Calculated properties

formula & symmetry & functional & result & observed \\
\hline
AcCeCs2S4 & P2/m, no. 10 & r2SCAN+rVV10 shifted to the HSE06 gap & refractive index n for 589 nm light polarised normal to (001) 1.97; refractive index along the b axis at 589 nm 2.03; na(589 nm) 2.04 & - \\
Cs3La2BiSe6 & C2/m & r2SCAN shifted to the HSE06 gap+SOC & refractive index n for 589 nm light polarised normal to (001) 2.60; refractive index along the b axis at 589 nm 2.83; na(589 nm) 2.84 & - \\
AmK2F7 & C2/c, no. 15 & r2SCAN shifted to the HSE06 gap & refractive index (589 nm, 22° from c) 1.87; refractive index along the b axis at 589 nm 1.92; RI at 589 nm (vibration direction 57° from a) 1.93 & - \\
AgCa5O6 & C2/m, no. 12 & r2SCAN shifted to the HSE06 gap & refractive index (589 nm, 26° from c) 1.86; RI at 589 nm (vibration direction 48° from a) 2.29; refractive index along the b axis at 589 nm 2.37 & - \\
ZnCu2SiSe3S & Cm, no. 8 & r2SCAN shifted to the HSE06 gap & RI at 589 nm (vibration direction 4° from a) 2.86; refractive index along the b axis at 589 nm 2.92; refractive index at 589 nm approximately along c* 3.07 & - \\
BiCa2K2P & P4mm, no. 99 & r2SCAN+rVV10 shifted to the HSE06 gap & RI at 589 nm (polarization ⊥ c) 2.94; index of refraction along c at a wavelength of 589 nm 3.07 & - \\
Re2Fe2Ca3O12 & P1, no. 1 & r2SCAN+U shifted to the HSE06 gap & refractive index (589 nm, 11° from c) 1.82; RI at 589 nm (vibration direction 38° from a) 2.19; n (λ = 589 nm, E at 37° to b) 2.29 & - \\
AgRbGeF6 & P312, no. 149 & r2SCAN shifted to the HSE06 gap & RI at 589 nm (polarization ⊥ c) 1.42; index of refraction along c at a wavelength of 589 nm 1.41 & - \\
RhSi3P3 & P1, no. 1 & r2SCAN shifted to the HSE06 gap & n (λ = 589 nm, E at 32° to b) 4.80; RI at 589 nm (vibration direction 58° from a) 5.19; refractive index (589 nm, 23° from c) 6.13 & - \\
CeCaLi2Br8 & P-1, no. 2 & r2SCAN+rVV10 shifted to the HSE06 gap & n (λ = 589 nm, E at 50° to b) 1.96; refractive index (589 nm, 29° from c) 2.06; RI at 589 nm (vibration direction 31° from a) 2.11 & - \\
manganese tetrafluoride (MnF4) & I41md, no. 109 & r2SCAN+U shifted to the HSE06 gap & RI at 589 nm (polarization ⊥ c) 1.80; index of refraction along c at a wavelength of 589 nm 1.77 & - \\
Cd(NH3)2Cl2 & C2/m & r2SCAN+rVV10 shifted to the HSE06 gap & RI at 589 nm (vibration direction 17° from a) 1.68; refractive index along the b axis at 589 nm 1.73; refractive index (589 nm, 18° from c) 1.74 & Cd(NH3)2Cl2 (Cmm2): refractive index 1.705 (at 589 nm, greatest principal value, grain immersion in white light) \\
LiCs2PO4 & Cmc21, no. 36 & r2SCAN shifted to the HSE06 gap & na(589 nm) 1.66; refractive index along the b axis at 589 nm 1.65; index of refraction along c at a wavelength of 589 nm 1.65 & - \\
K4OIBr & I4mm, no. 107 & r2SCAN+rVV10 shifted to the HSE06 gap & RI at 589 nm (polarization ⊥ c) 1.70; index of refraction along c at a wavelength of 589 nm 1.71 & - \\
ZnSrTeO5 & C2/c, no. 15 & r2SCAN shifted to the HSE06 gap & refractive index (589 nm, 18° from c) 1.85; RI at 589 nm (vibration direction 41° from a) 1.89; refractive index along the b axis at 589 nm 1.90 & - \\
Hg3O5As & P21/c, no. 14 & r2SCAN shifted to the HSE06 gap & RI at 589 nm (vibration direction 15° from a) 2.18; refractive index (589 nm, 17° from c) 2.36; refractive index along the b axis at 589 nm 2.44 & - \\
PbCu2Te2O6Cl2 & P21, no. 4 & r2SCAN shifted to the HSE06 gap & refractive index along the b axis at 589 nm 2.10; refractive index (589 nm, 14° from c) 2.11; RI at 589 nm (vibration direction 21° from a) 2.14 & - \\
Fe2KCsS4 & C2, no. 5 & r2SCAN+rVV10 shifted to the HSE06 gap & refractive index along the b axis at 589 nm 2.26; refractive index (589 nm, nearly ⊥ bc plane) 2.32; refractive index (589 nm, 3° from c) 2.66 & - \\
C15H12N2OS & P-1, no. 2 & r2SCAN+rVV10 shifted to the HSE06 gap & RI at 589 nm (vibration direction 30° from a) 1.60; refractive index (589 nm, 38° from c) 2.20; n (λ = 589 nm, E at 33° to b) 2.88 & - \\
Ba2YBiO6 & R-3 & r2SCAN shifted to the HSE06 gap & RI at 589 nm (polarization ⊥ c) 2.07; index of refraction along c at a wavelength of 589 nm 2.05 & - \\
WTiNa2O6 & P4mm, no. 99 & r2SCAN shifted to the HSE06 gap & RI at 589 nm (polarization ⊥ c) 2.31; index of refraction along c at a wavelength of 589 nm 2.19 & - \\
C18H8Ag3N3O3 & C2/c, no. 15 & r2SCAN+rVV10 shifted to the HSE06 gap & refractive index along the b axis at 589 nm 1.77; refractive index (589 nm, 4° from c) 2.09; refractive index (589 nm, nearly ⊥ bc plane) 2.39 & - \\
ScAgBaSeS2 & Cmcm, no. 63 & r2SCAN shifted to the HSE06 gap & na(589 nm) 2.95; refractive index along the b axis at 589 nm 2.70; index of refraction along c at a wavelength of 589 nm 2.91 & - \\
RbAs4O6At & P6/mmm, no. 191 & r2SCAN+rVV10 shifted to the HSE06 gap & RI at 589 nm (polarization ⊥ c) 2.29; index of refraction along c at a wavelength of 589 nm 2.08 & - \\
Tl2Sc2TeS6 & C2/m & r2SCAN+rVV10 shifted to the HSE06 gap & refractive index (589 nm, 21° from c) 3.32; RI at 589 nm (vibration direction 38° from a) 3.82; refractive index along the b axis at 589 nm 3.97 & - \\
CuTlPSe3 & P21/c, no. 14 & r2SCAN shifted to the HSE06 gap+SOC & refractive index along the b axis at 589 nm 3.13; RI at 589 nm (vibration direction 55° from a) 3.17; refractive index (589 nm, 15° from c) 3.34 & - \\
KTl2BiCl6 & R3 & r2SCAN+rVV10 shifted to the HSE06 gap & RI at 589 nm (polarization ⊥ c) 1.98; index of refraction along c at a wavelength of 589 nm 1.95 & - \\
Na3SiH7 & C2/m & r2SCAN shifted to the HSE06 gap & refractive index (589 nm, 42° from c) 1.78; refractive index along the b axis at 589 nm 1.79; RI at 589 nm (vibration direction 39° from a) 1.81 & - \\
VRb3Cl7 & P4/mbm, no. 127 & r2SCAN+U+rVV10 shifted to the HSE06 gap & RI at 589 nm (polarization ⊥ c) 1.99; index of refraction along c at a wavelength of 589 nm 2.04 & - \\
V6BaCs4O18 & R3c, no. 161 & r2SCAN shifted to the HSE06 gap & RI at 589 nm (polarization ⊥ c) 1.88; index of refraction along c at a wavelength of 589 nm 1.89 & - \\
C8H5F3N2O & P-1, no. 2 & r2SCAN+rVV10 shifted to the HSE06 gap & n (λ = 589 nm, E at 20° to b) 1.49; RI at 589 nm (vibration direction 34° from a) 1.80; refractive index (589 nm, 15° from c) 2.16 & - \\
IrScYO6 & P-31c, no. 163 & r2SCAN shifted to the HSE06 gap & RI at 589 nm (polarization ⊥ c) 3.31; index of refraction along c at a wavelength of 589 nm 3.32 & - \\